First-principles data

Within HSE, O3PbTe (P21/m, #11) is found to have a theoretical electronic band gap of 2.95 eV. Within r²SCAN, Ba2HgBr6 (Fm-3m) is found to have a theoretical electronic band gap of 2.04 eV. Bi2F8O4Pb5 (I4/mmm, #139) was studied in DD-r2SCANH with spin-orbit coupling, where its theoretical electronic band gap equals 3.87 eV. BaLi2S4Sn (I-42m, #121) was studied in r²SCAN, where its theoretical electronic band gap equals 2.93 eV. Measurements on BaLi2S4Sn (I-42m) find a band gap of 3.07 eV (tetragonal). Within HSE, Br4Cs2I2Pd (Imm2, #44) is found to have a theoretical electronic band gap of 0.69 eV. Within r²SCAN, IrSbS (Pmn21) is found to have a theoretical electronic band gap of 0.73 eV. Na2Se4SnZn (C2, #5) was studied in HSE, where its theoretical electronic band gap equals 2.25 eV. Within HSE, CdInGaTe4 (I-4) is found to have a theoretical electronic band gap of 1.32 eV. Within HSE, Ac2BaTe4 (I-42d, #122) is found to have a theoretical electronic band gap of 2.21 eV. Within r²SCAN, Ag2F4Mg (I4/mmm, #139) is found to have a theoretical electronic band gap of 1.83 eV. Ba2AsCl (P63/mmc) was studied in r2SCAN+rVV10, where its theoretical electronic band gap equals 1.45 eV. tetragonal BiClO (P4/nmm, #129) was studied in HSE, where its theoretical electronic band gap equals 3.58 eV. Experiment gives BiClO (P4/nmm) a band gap of 3.46 eV (experimental value quoted from Springer Materials). Within r²SCAN, YScIr2 (Fm-3m) is found to have a theoretical electronic band gap of 0.00 eV. Within G0W0 with spin-orbit coupling, Br4IK (I4/mcm, #140) is found to have a theoretical electronic band gap of 3.24 eV. Br2Sn (P-3m1, #164) was studied in HSE06+D3, where its theoretical electronic band gap equals 2.47 eV. Experimentally, Br2Sn (Pnma) has a band gap of 3.4 eV (powder, 300 K, diffuse reflectance). Be4LaRh6 (P-6m2, #187) was studied in r²SCAN, where its theoretical electronic band gap equals 0.00 eV. Within HSE, NaO6ScTi2 (Pmn21, #31) is found to have a theoretical electronic band gap of 4.20 eV. BiCsPb (Imm2, #44) was studied in HSE, where its theoretical electronic band gap equals 0.67 eV. Within GGA-PBE, Al3La2Mg (R-3m, #166) is found to have a theoretical electronic band gap of 0.00 eV. Within r²SCAN, Ag5BrTe2 (P4/ncc, #130) is found to have a theoretical electronic band gap of 0.00 eV. Within HSE, HfS2 (R-3m, #166) is found to have a theoretical electronic band gap of 1.88 eV. Experimentally, HfS2 (1T octahedral layered, P-3m1) has a band gap of 1.96 eV. Within HSE, Bi3CsO5 (R3m, #160) is found to have a theoretical electronic band gap of 2.67 eV. AgAsMoO6 (P212121, #19) was studied in r²SCAN, where its theoretical electronic band gap equals 2.16 eV. Within r2SCAN+rVV10, C3N4 (P-6m2, #187) is found to have a theoretical electronic band gap of 1.30 eV.